formula & symmetry & case & method & volume per atom [Å3/atom] & expt. \\
\hline
AlRu2Nb & Fm-3m & +1.5% biaxial strain in the (001) plane & PBEsol & 14.6 & unstrained AlRu2Nb (Fm-3m): volume = 14.43 Å³/atom (diffraction) \\
InMo4GeC2 & P-6m2 & - & PET-MAD-S 1.6 (machine-learned potential) & 14.0 & - \\